compound & space group & case & functional & remark & result & lab value \\
\hline
cubic MnSe2 & Pa-3, No. 205 & AFM, alternating (001) planes & PBE & - & calculated density 6.709 g/cm^3; avg. NN distance rNN 2.455 Å & - \\
trigonal InGaAl2P4 & P3m1, No. 156 & P3m1 configuration, 10% heteroatomic pairs & PBEsol & - & calculated density 3.494 g/cm^3; avg. NN distance rNN 2.384 Å; a 3.921 Å; unit-cell parameter c 25.87 Å & - \\
AgCd & Pm-3m & - & PBEsol & - & calculated density 10.06 g/cm^3; avg. NN distance rNN 2.869 Å; a 3.313 Å; mean Ag-site bond distance (CN = 8) 2.869 Å & a = 3.32 Å (CsCl type) \\
4H-Ge & - & 8 GPa & PBEsol & - & calculated density 5.819 g/cm^3; avg. NN distance rNN 2.375 Å; minimum distance from Ge to any other atom 2.373 Å & Ge (diamond type, Fd-3m) at ambient pressure: density 5.35 g/cm³ \\
CaCdZn2O4 & Amm2 & - & PBE & - & calculated density 4.660 g/cm^3; avg. NN distance rNN 2.058 Å; a 3.481 Å; cell length b 8.078 Å; unit-cell parameter c 8.799 Å; mean Ca-site bond distance (CN = 4) 2.240 Å & - \\
monoclinic HfTiI8 & C2, No. 5 & - & PBE+D3(BJ) & - & calculated density 5.490 g/cm^3; avg. NN distance rNN 2.708 Å; a 13.30 Å; cell length b 8.151 Å; unit-cell parameter c 6.926 Å; lattice parameter β (conventional cell) 90.47 deg & - \\
trigonal Al3B3N5As & P3m1, No. 156 & - & rev-vdW-DF2 & doubtful: the cells may differ in a second way, such as a distortion that only some of them made, so their differences needn't come from the stated change & calculated density 3.438 g/cm^3; avg. NN distance rNN 1.722 Å; a 2.873 Å; unit-cell parameter c 17.45 Å; mean As-site bond distance (CN = 3) 2.127 Å & - \\
hexagonal GaSe & P63/mmc, No. 194 & starting from the NiAs-type structure & PBE+D3(BJ) & - & calculated density 5.995 g/cm^3; avg. NN distance rNN 2.745 Å; a 3.769 Å; unit-cell parameter c 6.698 Å; minimum distance from Ga to any other atom 2.745 Å & GaSe (hexagonal, layered): density 5.03 g/cm³ \\
shandite-type Ni3Sn2S2 & - & - & PBE & - & calculated density 6.736 g/cm^3; avg. NN distance rNN 2.346 Å; a 5.555 Å; unit-cell parameter c 13.22 Å; mean radius of the first coordination shell around the tin site 2.776 Å & density 6.97 g/cm³ (rhombohedral, calculated from X-ray cell), a = 5.465, c = 13.196 Å (powder X-ray diffraction) \\
γ-TiAl & P4/mmm & - & PBE & - & calculated density 3.833 g/cm^3; avg. NN distance rNN 2.821 Å; a 2.821 Å; unit-cell parameter c 4.076 Å; minimum distance from Al to any other atom 2.821 Å & TiAl (L1_0, P4/mmm): density 3.89 g/cm³; TiAl (tetragonal P4/mmm): a = 2.831, c = 4.067 Å (phase in multiphase Ta-doped Ti-Al alloy, XRD Rietveld refinement) \\
Nb3Co3Ge2Si & P-62m & - & PBEsol & - & calculated density 8.560 g/cm^3; avg. NN distance rNN 2.440 Å; a 6.197 Å; unit-cell parameter c 3.667 Å; mean Nb-site bond distance (CN = 15) 2.878 Å & - \\
rhombohedral Bi2MnFeO6 & R3, No. 146 & - & PBE & - & calculated density 8.246 g/cm^3; avg. NN distance rNN 2.035 Å; a 5.601 Å; unit-cell parameter c 13.89 Å; mean Mn-site bond distance (CN = 6) 1.991 Å & - \\
orthorhombic RbIn3C5 & Amm2, No. 38 & - & PBEsol & - & calculated density 3.444 g/cm^3; avg. NN distance rNN 1.873 Å; a 5.965 Å; cell length b 5.066 Å; unit-cell parameter c 15.63 Å; mean In-site bond distance (CN = 3) 2.472 Å & - \\
tetragonal NaCa2V3O10 & P4/mmm, No. 123 & - & PBE & - & calculated density 3.519 g/cm^3; avg. NN distance rNN 1.957 Å; a 3.675 Å; unit-cell parameter c 14.53 Å; mean radius of the first coordination shell around the vanadium site 1.838 Å & - \\
orthorhombic SnSiO4 & Imm2, No. 44 & - & PBE & - & calculated density 2.704 g/cm^3; avg. NN distance rNN 1.704 Å; a 5.757 Å; cell length b 9.187 Å; unit-cell parameter c 9.789 Å; mean Sn-site bond distance (CN = 4) 1.944 Å & - \\
D023 ZrAl3 & I4/mmm, No. 139 & - & r²SCAN & - & calculated density 4.156 g/cm^3; avg. NN distance rNN 2.828 Å; a 3.998 Å; unit-cell parameter c 17.21 Å; mean Zr-site bond distance (CN = 12) 2.902 Å & density 4.1 g/cm³ (tetragonal), a = 4.011, c = 17.32 Å (ZrAl3 type (DO23)) \\
tetragonal CaBaSn2O6 & P4/mmm, No. 123 & - & PBE & - & calculated density 6.035 g/cm^3; avg. NN distance rNN 2.219 Å; a 4.128 Å; unit-cell parameter c 8.247 Å; mean Sn-site bond distance (CN = 6) 2.064 Å & - \\
hexagonal WCo & P-6m2, No. 187 & - & PBEsol & - & calculated density 15.44 g/cm^3; avg. NN distance rNN 2.598 Å; a 2.690 Å; unit-cell parameter c 4.166 Å; mean Co-site bond distance (CN = 12) 2.644 Å & - \\
orthorhombic NiWSi4 & F222, No. 22 & - & PBEsol & - & calculated density 7.513 g/cm^3; avg. NN distance rNN 2.537 Å; a 4.409 Å; cell length b 7.948 Å; unit-cell parameter c 8.953 Å; mean Ni-site bond distance (CN = 14) 2.761 Å & - \\
AgAs2 & I4/mmm & - & PBE & - & calculated density 6.671 g/cm^3; avg. NN distance rNN 2.827 Å; a 4.013 Å; unit-cell parameter c 7.966 Å; minimum distance from Ag to any other atom 2.827 Å & - \\
tetragonal Ni2ZnO4 & I41/a, No. 88 & - & PBEsol & - & calculated density 6.047 g/cm^3; avg. NN distance rNN 1.908 Å; a 5.797 Å; unit-cell parameter c 8.066 Å; mean Ni-site bond distance (CN = 4) 1.907 Å & - \\
monoclinic CSi2O6 & C2, No. 5 & - & PBEsol & - & calculated density 2.922 g/cm^3; avg. NN distance rNN 1.488 Å; a 7.569 Å; cell length b 4.843 Å; unit-cell parameter c 5.092 Å; lattice parameter β (conventional cell) 91.18 deg & - \\
tetragonal HfZrO4 & P-4m2, No. 115 & - & PBEsol & - & calculated density 8.422 g/cm^3; avg. NN distance rNN 2.072 Å; a 3.573 Å; unit-cell parameter c 5.153 Å; mean Zr-site bond distance (CN = 4) 2.073 Å & - \\
InGaSe2 & P4/mmm & - & PBE & - & calculated density 5.976 g/cm^3; avg. NN distance rNN 2.876 Å; a 4.067 Å; unit-cell parameter c 5.755 Å; mean Se-site bond distance (CN = 6) 2.876 Å & - \\